First-principles data

* FeZrF6 in P-1: r2SCAN+U (remark: the magnetic order is undecided) highest magnetic moment on any atom 3.48 μB, saturation magnetisation μ_0M_s 0.38 T, energy by which FM order is favored over the best competing order 0.0 meV per magnetic atom
* Mn4FeCo7Si4 in Pmm2: DFT (r2SCAN) highest magnetic moment on any atom 3.23 μB, saturation magnetisation μ_0M_s 1.25 T, magnitude of the spin polarisation of the Fermi-level density of states 100 %
* Cr4O11 in P1: DFT (r2SCAN) highest magnetic moment on any atom 1.57 μB, saturation magnetisation μ_0M_s 0.00 T, energy by which FM order is favored over the best competing order -14 meV per magnetic atom
* La4CuHg3 in P4/mmm: DFT (r2SCAN) highest magnetic moment on any atom 0.15 μB, saturation magnetisation μ_0M_s 0.04 T, magnitude of the spin polarisation of the Fermi-level density of states 13 %, energy by which FM order is favored over the best competing order 11 meV per magnetic atom
* LiBa5Nb4O15 in R-3m: DFT (r2SCAN) (remark: the magnetic order is undecided) highest magnetic moment on any atom 0.21 μB, saturation magnetisation μ_0M_s 0.03 T, magnitude of the spin polarisation of the Fermi-level density of states 66 %
* Cs4MnS4 in P-1: DFT (r2SCAN) highest magnetic moment on any atom 4.09 μB, saturation magnetisation μ_0M_s 0.00 T, energy by which FM order is favored over the best competing order -143 meV per magnetic atom
* MgV4O5 in R3m: r2SCAN+U highest magnetic moment on any atom 2.18 μB, saturation magnetisation μ_0M_s 0.00 T, energy by which FM order is favored over the best competing order -392 meV per magnetic atom
* MnFe2N3 in I-4m2: DFT (r2SCAN) highest magnetic moment on any atom 3.17 μB, saturation magnetisation μ_0M_s 0.00 T, magnitude of the spin polarisation of the Fermi-level density of states 0.0 %, energy by which FM order is favored over the best competing order -239 meV per magnetic atom
* CoS2O6 in R-3: r2SCAN+U highest magnetic moment on any atom 2.65 μB, saturation magnetisation μ_0M_s 0.00 T, energy by which FM order is favored over the best competing order -4 meV per magnetic atom
* WMn8Ni in P4/m: DFT (r2SCAN) highest magnetic moment on any atom 3.75 μB, saturation magnetisation μ_0M_s 0.24 T, magnitude of the spin polarisation of the Fermi-level density of states 47 %, energy by which FM order is favored over the best competing order -83.3 meV per magnetic atom
* L21 Co2FeAl: DFT-PBE highest magnetic moment on any atom 2.76 μB, saturation magnetisation μ_0M_s 1.26 T, magnitude of the spin polarisation of the Fermi-level density of states 83 %, energy by which FM order is favored over the best competing order 145 meV per magnetic atom [measured: saturation magnetisation = 1.23 T (bulk); CoFe0.5Al0.5 (Pm-3m): ordered moment = 2.68 μB (film, 10 nm, for Fe, 300 K, XMCD sum rules)]
* Na2Fe(SO4)2 in C2/c: DFT (r2SCAN) highest magnetic moment on any atom 3.46 μB, saturation magnetisation μ_0M_s 0.00 T, energy by which FM order is favored over the best competing order -5 meV per magnetic atom
* Cs3Mn5O12 in P1: r2SCAN+U (remark: the magnetic order is undecided) highest magnetic moment on any atom 3.32 μB, saturation magnetisation μ_0M_s 0.19 T, energy by which FM order is favored over the best competing order -1 meV per magnetic atom
* KPdVF6 in R3: r2SCAN+U highest magnetic moment on any atom 1.52 μB, saturation magnetisation μ_0M_s 0.00 T, energy by which FM order is favored over the best competing order -4 meV per magnetic atom
* SrFe2Se4 in I-4: DFT (r2SCAN) highest magnetic moment on any atom 3.49 μB, saturation magnetisation μ_0M_s 0.00 T, energy by which FM order is favored over the best competing order -345 meV per magnetic atom
* ordered W0.5Mo0.5Cl3 in P-31m: r2SCAN+U+rVV10 highest magnetic moment on any atom 2.07 μB, saturation magnetisation μ_0M_s 0.00 T, energy by which FM order is favored over the best competing order -189.1 meV per magnetic atom